At the GGA-PBEsol level, chalcopyrite AgAlSe2 (I-42d) (+2% uniaxial strain along [001]) shows a wavenumber of the lowest-lying optical phonon at the Brillouin zone centre (negative if imaginary) of 27.08 cm⁻¹.
At the PET-MAD-S 1.6+D3(BJ) (machine-learned potential) level, magnesium hexafluorotitanate (MgTiF6) (Fm-3m, No. 225) shows a mean atomic volume of 14.1 Å^3/atom.
At the HLE17 level, ZrRuFePb (F-43m, No. 216) shows an average DOS within approximately ±0.2 eV of the Fermi level of 0.228 states/eV per atom and a ⟨vF⟩ of 1.958 10⁵ m/s.
At the r2SCAN meta-GGA level, La3AlS6 (P3m1, No. 156) (remark: without LO-TO splitting) shows a highest optical phonon frequency at Γ of 367 cm⁻¹.
In the lab, Bi2Se2Te (alloy, R-3m) shows a band gap of 0.25 eV (ARPES at 10-80 K). At the HSE06+D3(BJ) level, Bi2Se2Te (R3m, No. 160) shows a calculated direct band gap of 0.492 eV and an E − E(R-3m) of -41.47 meV/atom.
According to HSE06 hybrid DFT, ordered ZrGe0.25Sn0.75 (P-43m, No. 215) (remark: without LO-TO splitting) has a highest optical phonon frequency at Γ of 212 cm⁻¹.
At the HSE06 hybrid DFT level, CdPbGeO4 (Pmc2_1, No. 26) (keeping the CdSnGeO4 lattice) (remark: doubtful: this method may have relaxed the cell to another structure than the given one) shows a calculated direct band gap of 1.030 eV.
At the Hartree-Fock level, KCd2BO3BrCl (R3, No. 146) shows a C33 of 25.51 GPa, a C44 of 4.78 GPa, a νH of 0.317, a longitudinal wave velocity of the polycrystalline aggregate of 3.585 km/s, an isotropic aggregate VS of 1.854 km/s and an elastic Debye temperature θD of 205.2 K.
According to HSE06 hybrid DFT, WSi2C3 (P3m1, No. 156) (remark: doubtful: it includes the strain energy of another functional's geometry) has a ΔEf of 0.15 eV atom⁻¹.
According to HSE06 hybrid DFT, V8Pd (I4/mmm, No. 139) has a ΔEf of -0.13 eV atom⁻¹.
At the BEEF-vdW level, LiTlZrF6 (P312, No. 149) (+1.5% (0001) biaxial strain) shows a strain energy Es of 0.883 meV/atom and a half-trace of the in-plane stress tensor (compression negative) of 0.711 GPa.
According to SCAN, Ca2Pd3Si (R-3m, No. 166) has an average DOS within approximately ±0.2 eV of the Fermi level of 0.298 states/eV per atom.
According to DFT-LDA, ordered Mg0.5Zn0.5Te (P-4m2, No. 115) has a calculated electronic band gap of 1.64 eV.
At the mTASK level, ordered Mg0.5Cd0.25Zn0.25Te (Pmm2, No. 25) shows a calculated electronic band gap of 3.07 eV.
According to GGA-PBEsol, FeOsRhGe (F-43m, No. 216) has a bulk modulus B of 251 GPa.
According to r2SCAN meta-GGA, V2MoPd (P4/nmm, No. 129) has a ΔEf of -0.18 eV atom⁻¹.